Computed values

Task: estimate the DFT-PBE result for CdSiTe4Zn (Aem2) (remark: doubtful: it includes the strain energy of another functional's geometry).
Answer: energy relative to the ordered I-4 structure 1.546 meV/atom

Task: estimate the DFT-PBE result for RhCoCuNi (Pmm2) (Pmm2 order with 100% unlike pairs).
Answer: cell volume per atom 12.2 Å³ per atom

Task: estimate the SevenNet-0 (machine-learned potential) result for CuKO3Sc (Imm2).
Answer: ΔEf -1.79 eV/atom

Q: What does PW91 give for O6SnSr2Ti (Pmm2)?
A: The ΔEf is -2.77 eV/atom.

Q: What does GW (G0W0@PBE) give for HfO4Sn (P-4m2)?
A: The computed E_gap is 3.18 eV.

Q: What does vdW-DF give for HgSnN2 (P-6m2)?
A: The cell volume per atom is 19.4 Å³ per atom.

In the lab, TiO2 (TiO2 (B), C2/m) shows a band gap of 3.0 eV (n-type).
Task: estimate the DFT-PBEsol result for titanium dioxide-B (uniaxial [001] strain of +1.2%).
Answer: computed E_gap 2.69 eV

Measurements on CoHf (Pm-3m) find a volume of 15.84 Å³/atom (diffraction).
Task: estimate the DFT-PBE result for CsCl-type CoHf (remark: not the ground state).
Answer: cell volume per atom 15.8 Å³ per atom

Q: What does DFT-PBE give for Li2VCrO4 (C2/m) (+1.5% uniaxial strain along [001])?
A: The computed E_gap is 0.00 eV.

Task: estimate the DFT (LDA) result for Cd4MgSe2Te3 (I-4m2) (uniaxial [110] strain of -0.75%).
Answer: cell volume per atom 30.6 Å³ per atom

Experiment gives AgSbTe2 (R-3m) a = 4.295, c = 21.073 Å (neutron powder diffraction). Experiment gives AgSbTe2 (Fm-3m) a density of 7.12 g/cm³ (X-ray density).
Q: What does DFT-r2SCAN give for silver antimony telluride (AgSbTe2) (R-3m)?
A: The theoretical density is 7.108 g/cc, the average nearest-neighbour interatomic distance is 3.027 Å, the unit-cell edge length a is 4.335 Å, the c is 20.87 Å and the smallest separation between any silver atom and another atom is 3.005 Å.

Task: estimate the DFT-PBE result for MoNbS6V2 (R3) ((0001) biaxial strain, ε = +1.5%).
Answer: magnetization M 0.10 μ_B/atom